Within PBE, Li2MgCl4 (space group Fd-3m, cubic) is found to have an average volume per atom of 21.0 Å^3/atom.
NaMo3Se3 (space group P63/m, hexagonal) was studied in r2SCAN, where its average volume per atom equals 21.4 Å^3/atom.
CsLaTe2I (space group P-3m1, trigonal) was studied in r2SCAN+rVV10, where its average volume per atom equals 46.0 Å^3/atom.
B5PS4 (space group P3m1, trigonal) was studied in HSE06, where its average volume per atom equals 14.9 Å^3/atom.
Within r2SCAN, KCuTe (space group P-6m2, hexagonal) is found to have an average volume per atom of 28.8 Å^3/atom. As measured, KCuTe (P63/mmc) has a volume of 28.57 Å³/atom (diffraction).
Within r2SCAN, Ta4V8H5 (space group P-6m2, hexagonal) is found to have an average volume per atom of 11.4 Å^3/atom.
Pb2TeO6 (space group P312, trigonal) was studied in r2SCAN, where its average volume per atom equals 15.4 Å^3/atom.
Within PBE, zircon-type NbBO4 is found to have an average volume per atom of 9.1 Å^3/atom. In experiments on it, the volume is 8.81 Å³/atom (diffraction).
Within r2SCAN+rVV10, Zr3O4Te2 (space group P4/nmm, tetragonal) is found to have an average volume per atom of 16.9 Å^3/atom.
LaOBr (space group P4/nmm, tetragonal) was studied in HSE06, where its average volume per atom equals 23.6 Å^3/atom. In experiments on it, the volume is 21.07 Å³/atom (diffraction).
HfZrAs2Br2 (space group Pmm2) was studied in r2SCAN+rVV10, where its average volume per atom equals 26.4 Å^3/atom.
ThHfTi2O8 (space group I-4, tetragonal) was studied in r2SCAN, where its average volume per atom equals 11.8 Å^3/atom.